Calculated properties

With LAK, we obtain for Au2 C1 O1 Pb1 [Amm2, No. 38] a calculated E$_{gap}$ of 0.00 eV.
Calculations on As1 O6 Pb2 Ta1 [Pmm2, No. 25] with DFT-HSE06 yield a calculated E$_{gap}$ of 0.31 eV.
With r²SCAN+rVV10, we obtain for In1 La1 Li2 [Fm$\bar{3}$m, No. 225] (at the lattice parameters of Li$_{2}$LuIn) a calculated E$_{gap}$ of 0.00 eV.
Calculations on Ge3SiO8 [P2/m] (+2% biaxial strain in the (100) plane) with HSE06@PBE yield a calculated E$_{gap}$ of 3.87 eV.
Calculations on N4 P1 Sc5 [C2/m, No. 12] with DFT (LDA) yield a calculated E$_{gap}$ of 0.00 eV.
With DFT-PBE, we obtain for Ru2GaP [P21] a calculated E$_{gap}$ of 0.00 eV.
With HSE06@PBE, we obtain for Al1 As1 Ga2 In1 P3 [Ima2, No. 46] a calculated E$_{gap}$ of 1.87 eV.
Calculations on Al2 Cs2 O3 S1 [R$\bar{3}$m, No. 166] with PBE0@PBE yield a calculated E$_{gap}$ of 5.41 eV.
Calculations on Ag5 Cu2 In3 [Pm, No. 6] with DFT (LDA) yield a calculated E$_{gap}$ of 0.00 eV.
With LDA+U, we obtain for Ge2 N2 O1 [Cmc2$_{1}$, No. 36] a calculated E$_{gap}$ of 2.58 eV.
With PBE+D3(BJ), we obtain for La4AgAuCu2Se8 [P2] (-3% uniaxial strain along [010]) a calculated E$_{gap}$ of 0.96 eV.
With HSE06@PBE, we obtain for pyrochlore Cd$_{2}$Ta$_{2}$O$_{7}$ (+6.75% [001]/[110] shear strain) a calculated E$_{gap}$ of 3.52 eV. In experiments on unstrained Cd2Ta2O7 (Fd-3m), the band gap is 3.35 eV.
Calculations on ordered Ta$_{0.4}$Nb$_{0.6}$P [C2/m, No. 12] (at the lattice parameters of Ta$_{2}$Nb$_{3}$As$_{5}$) with DFT-r2SCAN yield a calculated E$_{gap}$ of 0.00 eV.
Calculations on Al3 C3 Sc1 [P6$_{3}$/mmc, No. 194] (uniaxial [0001] strain of -1%) with HSE03 (remark: doubtful: the step to a band edge, which was taken from another method's bands, may not hold here) yield a calculated E$_{gap}$ of 0.48 eV.
With DFT-PBEsol, we obtain for LaScHf2O7 [C2] (C2 order with 100% unlike pairs) a calculated E$_{gap}$ of 4.10 eV.
Calculations on ordered InTe$_{0.5}$S$_{0.5}$ [Fmmm, No. 69] (at p = 1 GPa) with PW91 yield a calculated E$_{gap}$ of 0.00 eV.
Calculations on As3 B2 Ga1 [Imm2, No. 44] ((001)-plane biaxial strain: -0.5%) with HSE06@PBE yield a calculated E$_{gap}$ of 1.11 eV.
Calculations on CdHgBe3Se5 [Imm2] (+1.2% uniaxial strain along [100]) with vdW-DF2 yield a calculated E$_{gap}$ of 1.38 eV.
Calculations on zinc-blende ZnS with HSE06@PBE yield a calculated E$_{gap}$ of 3.41 eV. Measurements on it find a band gap of 3.7 eV (zinc blende).
Calculations on B1 N1 [P$\bar{6}$m2, No. 187] (biaxially strained by +4.5% in the (0001) plane, cell otherwise fixed) with r²SCAN+rVV10 yield a calculated E$_{gap}$ of 4.61 eV. In experiments on unstrained B1 N1 (P-6m2), the optical gap is 6.04 eV (deep-UV cryogenic micro-photoluminescence of the exciton).
Calculations on Cl1 S1 [Aea2, No. 41] with r²SCAN+D3(BJ) yield a calculated E$_{gap}$ of 2.82 eV.
With DFT (LDA), we obtain for C1 N2 Zr3 [Immm, No. 71] (uniaxial [001] strain of +2%) a calculated E$_{gap}$ of 0.00 eV.
Calculations on wurtzite ZnO [P63mc] (+1% uniaxial strain along [1-100]) with PBE+U yield a calculated E$_{gap}$ of 1.51 eV. As measured, unstrained ZnO (P63mc) has a band gap of 3.2 eV (bulk).
Calculations on HfSnO4 [P4/mmm] with HSE06@PBE yield a calculated E$_{gap}$ of 2.13 eV.